DFT results

Compound & Space group & System & Method & Result & measured \\
\hline
GaBPSb & No. 156 & (0001)-plane biaxial strain: +1% & B3PW91 & theoretical energy band gap 1.76 eV & - \\
Ru$_{4}$GeSi$_{3}$ & No. 146 & - & GGA-PBEsol & V/N 13.2 Å³/atom & - \\
SiC & No. 187 & - & GGA-PBE & formation energy 1.04 eV atom⁻¹ & SiC (phase not stated): formation enthalpy = -15 kcal/mol, or -0.325 eV/atom (298 K) \\
Ga & Cmce & +1% uniaxial strain along [100] & GGA-PBE & V/N 20.8 Å³/atom & unstrained Ga (Cmce): volume = 19.47 Å³/atom (diffraction) \\
hcp Li & - & uniaxial [0001] strain of +1.5% & PET-MAD-S 1.6 (machine-learned potential) & V/N 21.4 Å³/atom & unstrained Li (P63/mmc): volume = 21.34 Å³/atom (78 K, diffraction) \\
In$_{2}$PAs & No. 115 & - & PET-OMAD-S (machine-learned potential) & bulk elastic modulus 59 GPa & - \\
Cs2AgBiCl6 double perovskite & Fm-3m & at 4 GPa & GGA-PBEsol & electron effective mass 0.37 m0 & - \\
zinc-blende SnC & - & - & GGA-PBEsol & theoretical energy band gap 0.78 eV & - \\